{"compound": "Sr2TiNbO6", "space_group": "P4/mmm", "method": "DFT-PBE", "enthalpy of formation [eV/atom]": -3.00}
{"compound": "tetragonal SnPb3SeTe3", "space_group": "P4/mmm", "method": "DFT-PBE", "enthalpy of formation [eV/atom]": -0.41}
{"compound": "SnSe", "system": "free-standing 2D crystal, biaxial strain ε_∥ = +1%", "method": "HSE06@PBE", "calculated lowest direct bandgap [eV]": 1.193}
{"compound": "monoclinic SnCdO3", "space_group": "C2/m", "system": "(001) biaxial strain, ε = -1%", "method": "DFT-r2SCAN", "mean atomic volume [Å³/atom]": 13.2}
{"compound": "tetradymite-type Sb2SeTe2", "space_group": "R-3m", "system": "(0001) biaxial strain, ε = +3%", "method": "PBE+D3(BJ)", "mean atomic volume [Å³/atom]": 30.5, "lab value": "unstrained Sb2SeTe2 (R-3m): volume 30.32 Å³/atom (302 K, diffraction)"}
{"compound": "FeCo4Ni3", "space_group": "P-4m2", "method": "MACE-MPA-0 (machine-learned potential)", "bulk modulus B [GPa]": 197}
{"compound": "orthorhombic GaInPSb", "space_group": "Pmm2", "method": "DFT-PBE", "enthalpy of formation [eV/atom]": -0.16}
{"compound": "NiPtAsI", "space_group": "P3m1", "system": "at 6 GPa", "method": "DFT-PBE", "density of states within about 0.2 eV of the Fermi energy [states/eV per atom]": 0.552, "Fermi velocity averaged over the Fermi surface [10⁵ m/s]": 3.815}
{"compound": "monoclinic ordered In0.25Al0.75As", "space_group": "P2/m", "system": "P = 7.5 GPa", "method": "r2SCAN+D3(BJ)", "calculated band-gap energy [eV]": 0.00}
{"compound": "monoclinic Al2InN3", "space_group": "Cm", "method": "DFT-PBE", "smallest first-neighbour distance of nitrogen [Å]": 1.860, "first-shell N bond distance (max.) [Å]": 2.186}
{"compound": "6H-SiC", "space_group": "P63mc", "method": "DFT-PBEsol", "calculated lowest direct bandgap [eV]": 3.018, "lab value": "SiC (cubic, F-43m): smallest direct gap 6.0 eV (300 K)"}
{"compound": "tetragonal ordered Hf0.5Zr0.5O2", "space_group": "P-4m2", "method": "GW (G₀W₀@LDA)", "calculated band-gap energy [eV]": 6.07}